Calculated properties

Task: estimate the r2SCAN meta-GGA result for Eu2Co4AsP3 (Amm2) (remark: doubtful: it relaxed to a cell whose proportions differ from the given one's by over 8%; without LO-TO splitting).
Answer: highest optical phonon frequency at Γ 382 1/cm

Task: estimate the rev-vdW-DF2 result for HfTe (I41md) (remark: without LO-TO splitting).
Answer: highest optical phonon frequency at Γ 176 1/cm

Q: What does DFT (PBEsol) give for ScSF (P4/nmm) (on the lattice of YSF) (remark: without LO-TO splitting)?
A: The highest optical phonon frequency at Γ is 306 1/cm.

Q: What does PET-OMat-S (machine-learned potential) give for RbAgH3 (I4/mmm) (remark: without LO-TO splitting)?
A: The highest optical phonon frequency at Γ is 1542 1/cm.

Q: What does DFT (PBEsol) give for BeCd3O4 (I-42m) (remark: without LO-TO splitting)?
A: The highest optical phonon frequency at Γ is 643 1/cm.

Task: estimate the HSE06 hybrid DFT result for Sr2Ga3Ge (Pmm2) (remark: without LO-TO splitting).
Answer: highest optical phonon frequency at Γ 263 1/cm

Q: What does HSE06 hybrid DFT give for MgIn3O (Pm-3m) (on the lattice of MgY3O) (remark: without LO-TO splitting)?
A: The highest optical phonon frequency at Γ is 127 1/cm.

Task: estimate the MACE-MPA-0 (machine-learned potential) result for Co2Ni2GeSi (P4mm) (remark: without LO-TO splitting).
Answer: highest optical phonon frequency at Γ 387 1/cm

Task: estimate the MACE-MPA-0 (machine-learned potential) result for Sn4PbSe5 (I4/m) (at 4 GPa) (remark: without LO-TO splitting).
Answer: highest optical phonon frequency at Γ 146 1/cm

Q: What does vdW-DF2 give for IrAlF6 (R-3) (remark: without LO-TO splitting)?
A: The highest optical phonon frequency at Γ is 589 1/cm.

Task: estimate the AM05 result for Ag3PSe4 (P-43m) (remark: without LO-TO splitting).
Answer: highest optical phonon frequency at Γ 348 1/cm

Q: What does r2SCAN+D3(BJ) give for 3R-tantalum(IV) sulfide (+2% biaxial strain in the (0001) plane, other dimensions held) (remark: without LO-TO splitting)?
A: The highest optical phonon frequency at Γ is 401 1/cm.
In experiments on unstrained TaS2 (2H, P63/mmc), the highest zone-centre phonon is 400 cm⁻¹ (Raman spectroscopy).

Q: What does HSE06 hybrid DFT give for Ta2Ti2CN (P-3m1) (remark: without LO-TO splitting)?
A: The highest optical phonon frequency at Γ is 697 1/cm.

Q: What does DFT (PBEsol) give for KAlSeTe (I212121) (+2.4% uniaxial strain along [010]) (remark: without LO-TO splitting)?
A: The highest optical phonon frequency at Γ is 373 1/cm.

Task: estimate the DFT (PBEsol) result for SbAlF6 (R-3) (on the lattice of IrAlF6) (remark: without LO-TO splitting).
Answer: highest optical phonon frequency at Γ 597 1/cm

Q: What does r2SCAN meta-GGA give for MgCdZnS3 (R3m) (+1% uniaxial strain along [11-20]) (remark: without LO-TO splitting)?
A: The highest optical phonon frequency at Γ is 363 1/cm.

Task: estimate the DFT (PBEsol) result for RbBTiO4 (F-43m) (remark: without LO-TO splitting).
Answer: highest optical phonon frequency at Γ 1041 1/cm

Q: What does r2SCAN+rVV10 give for SnSe (P3m1) (remark: without LO-TO splitting)?
A: The highest optical phonon frequency at Γ is 203 1/cm.

Q: What does DFT (PBEsol) give for Cd8S7Se (P3m1) (remark: without LO-TO splitting)?
A: The highest optical phonon frequency at Γ is 294 1/cm.

Task: estimate the optB86b-vdW result for HfCo2In (Fm-3m) (remark: without LO-TO splitting).
Answer: highest optical phonon frequency at Γ 208 1/cm

Task: estimate the HSEsol result for Mg2IrPtCu4 (I4/mmm) (remark: without LO-TO splitting).
Answer: highest optical phonon frequency at Γ 331 1/cm

Task: estimate the DFT-LDA result for CoB (P63/mmc) (remark: without LO-TO splitting).
Answer: highest optical phonon frequency at Γ 797 1/cm

Q: What does r2SCAN meta-GGA give for Rb3CdH5 (I4/mcm) (on the lattice of Cs3CdH5) (remark: without LO-TO splitting)?
A: The highest optical phonon frequency at Γ is 1351 1/cm.

Task: estimate the HSE06 hybrid DFT result for Ga2SbS4 (I4/m) (+0.8% biaxial strain in the (001) plane) (remark: without LO-TO splitting).
Answer: highest optical phonon frequency at Γ 395 1/cm

Q: What does r2SCAN+rVV10 give for tin(II) telluride (SnTe) (Pnma) (remark: without LO-TO splitting)?
A: The highest optical phonon frequency at Γ is 149 1/cm.

Q: What does PBEsol+SOC give for CuIn2AsSe2 (I-4m2) (+3% biaxial strain in the (001) plane, other dimensions held) (remark: without LO-TO splitting)?
A: The highest optical phonon frequency at Γ is 202 1/cm.

Task: estimate the HSE06 hybrid DFT result for Ba3Ag2Cd2As4 (P-3m1) (remark: without LO-TO splitting).
Answer: highest optical phonon frequency at Γ 167 1/cm

Task: estimate the r2SCAN meta-GGA result for In3AlAs4 (Pm) (on the lattice of In3AlSb4) (remark: without LO-TO splitting).
Answer: highest optical phonon frequency at Γ 248 1/cm

Q: What does MACE-MPA-0 (machine-learned potential) give for Cu2ZnGeTe4 (I-42m) (-4.5% uniaxial strain along [110]) (remark: without LO-TO splitting)?
A: The highest optical phonon frequency at Γ is 204 1/cm.

Q: What does r2SCAN meta-GGA give for In2Al4P3Sb3 (P3m1) (-2% biaxial strain in the (11-20) plane) (remark: without LO-TO splitting)?
A: The highest optical phonon frequency at Γ is 457 1/cm.

Task: estimate the DFT (PBEsol) result for Ba2SrCa (P4mm) (remark: without LO-TO splitting).
Answer: highest optical phonon frequency at Γ 127 1/cm

Q: What does HSEsol give for hcp Hf (P63/mmc) (+1% biaxial strain in the (10-10) plane, other dimensions held) (remark: without LO-TO splitting)?
A: The highest optical phonon frequency at Γ is 96 1/cm.